Simulation summary

Calculations on NbMoS4 (space group R3m, No. 160) with GFN1-xTB (tight binding) (remark: without LO-TO splitting) yield a highest-frequency Γ mode without LO–TO splitting of 393 cm⁻¹.
With PET-OMat-S (machine-learned potential), we obtain for YSn3 (space group Fm-3m, No. 225) (remark: without LO-TO splitting) a highest-frequency Γ mode without LO–TO splitting of 102 cm⁻¹.
With CHGNet 0.3.0 (machine-learned potential), we obtain for ScAl3C3 (space group P63/mmc) (-1% uniaxial strain along [0001]) (remark: without LO-TO splitting) a highest-frequency Γ mode without LO–TO splitting of 675 cm⁻¹.
In the lab, unstrained InGaP2 (alloy, F-43m) shows a highest zone-centre phonon of 372 cm⁻¹ (infrared transmission). Calculations on InGaP2 (space group P3m1, No. 156) (+4.5% equibiaxial strain in (0001), other strain components zero) with GFN1-xTB (tight binding) (remark: without LO-TO splitting) yield a highest-frequency Γ mode without LO–TO splitting of 332 cm⁻¹.
With PBE+D3(BJ), we obtain for SnPtTe4 (space group P3m1) (remark: without LO-TO splitting) a highest-frequency Γ mode without LO–TO splitting of 174 cm⁻¹.
As measured, LiOH (P4/nmm) has a highest zone-centre phonon of 3678 cm⁻¹ (powder, infrared absorption). With r2SCAN+D3(BJ), we obtain for LiOH (space group P4/nmm, No. 129) (remark: without LO-TO splitting) a highest-frequency Γ mode without LO–TO splitting of 3856 cm⁻¹.
Calculations on LaO (space group Fm-3m, No. 225) (at the lattice parameters of CeO) with DFT (PBEsol) (remark: without LO-TO splitting) yield a highest-frequency Γ mode without LO–TO splitting of 419 cm⁻¹.
Experiment gives ZnTe (F-43m) a highest zone-centre phonon of 176.8 cm⁻¹ (inelastic neutron scattering at room temperature). With DFT (PBEsol), we obtain for wurtzite ZnTe (remark: without LO-TO splitting) a highest-frequency Γ mode without LO–TO splitting of 187 cm⁻¹.
With PW91, we obtain for wurtzite CdSe (space group P63mc) (-0.8% biaxial strain in the (0001) plane) (remark: without LO-TO splitting) a highest-frequency Γ mode without LO–TO splitting of 184 cm⁻¹.
With PET-MAD-S 1.6 (machine-learned potential), we obtain for AlBP2 (space group P3m1) (on the lattice of GaBP2) (remark: without LO-TO splitting) a highest-frequency Γ mode without LO–TO splitting of 716 cm⁻¹.
Calculations on B2TaNbO8 (space group I-4m2) with MACE-MPA-0 (machine-learned potential) (remark: without LO-TO splitting) yield a highest-frequency Γ mode without LO–TO splitting of 940 cm⁻¹.
With Stillinger-Weber (force field), we obtain for Cd2ZnS2Se (space group I-4m2, No. 119) (biaxially strained by -0.5% in the (001) plane) (remark: without LO-TO splitting) a highest-frequency Γ mode without LO–TO splitting of 436 cm⁻¹.
With PET-OMat-S (machine-learned potential), we obtain for PbHgSeTe (space group R3m, No. 160) (remark: without LO-TO splitting) a highest-frequency Γ mode without LO–TO splitting of 122 cm⁻¹.
With PET-OMat-S (machine-learned potential), we obtain for a sheet of WNbS2Te2 (remark: without LO-TO splitting) a highest-frequency Γ mode without LO–TO splitting of 357 cm⁻¹.
With SevenNet-0 (machine-learned potential), we obtain for TiIr3O8 (space group P2/m, No. 10) (remark: without LO-TO splitting) a highest-frequency Γ mode without LO–TO splitting of 707 cm⁻¹.
Measurements on SnO2 (rutile, P42/mnm) find a highest zone-centre phonon of 782 cm⁻¹ (single crystal, B2g, Raman active). With DFT (PBEsol), we obtain for SnO2 (space group Fd-3m, No. 227) (remark: without LO-TO splitting) a highest-frequency Γ mode without LO–TO splitting of 953 cm⁻¹.